Simulation summary

Compound & Space group & System & measured & Method & Remark & Result \\
\hline
RuAuF6 & R-3 & - & - & WC & not the ground state & magnetic moment 0.37 μB per atom \\
cubic AlTiZr$_{2}$ & Fm$\bar{3}$m & - & a = 6.842 Å & PBEsol & - & lattice parameter along the a axis 6.748 Å; ρ 5.562 g/cm3; mean distance to the closest neighbouring atom 2.922 Å \\
monoclinic AcAg$_{2}$ScSe$_{4}$ & P2/m & - & - & WC & doubtful & m$_{h}$* (harmonic average over directions) 0.302 m0 \\
monoclinic Hg$_{4}$SSe$_{3}$ & Pm & - & - & PET-MAD-S 1.6 (machine-learned potential) & - & cell volume per atom 28.9 Å^3/atom \\
tetragonal AgCuZr$_{2}$ & P4mm & in the Ti$_{2}$AgCu lattice & - & PBEsol & - & mean density of states in a window of roughly ±0.2 eV centred on E$_{F}$ 0.519 states/eV per atom; mean carrier speed at the Fermi energy 5.269 10⁵ m/s; isotropically averaged Drude plasma energy 5.467 eV; intraband plasma frequency ω$_{p}$ (E ∥ ab) 5.538 eV; c-axis Drude plasma frequency 5.323 eV; ρ × λ (directional average) 9.867 10⁻¹⁶ Ω m² \\
orthorhombic GaSSe & Pmna & - & - & PBEsol & doubtful: it relaxed to a cell whose proportions differ from the given one's by over 8% & average electron effective mass 0.45 m0 \\
Sr3AsBr3 & Pm-3m & - & - & HSE06 & - & ρ 3.900 g/cm3; mean distance to the closest neighbouring atom 3.132 Å; lattice parameter along the a axis 6.265 Å; average As-site bond length (6 nearest neighbors) 3.132 Å \\
Al8Ga & I4/mmm & - & - & PBEsol & - & E$_{f}$ 0.00 eV/atom \\
tetragonal Sb$_{2}$SnZn & I$\bar{4}$2d & -0.75% (110) biaxial strain & - & r²SCAN+SOC & - & strain energy 1.033 meV per atom; average in-plane stress (σ$_{xx}$ + σ$_{yy}$)/2 (tensile > 0) -0.720 GPa \\
Ni5PdCu2 & I4/mmm & - & - & MGGAC & - & magnetic moment 0.48 μB per atom \\
Hf4CF3 & Pm-3m & - & - & SevenNet-l3i5 (machine-learned potential) & without LO-TO splitting & ω$_{max}$(Γ) 514 1/cm \\
rhombohedral Cd$_{2}$Mg$_{5}$O$_{7}$ & R3m & - & - & LDA & doubtful: it includes the strain energy of another functional's geometry & E$_{f}$ -2.42 eV/atom \\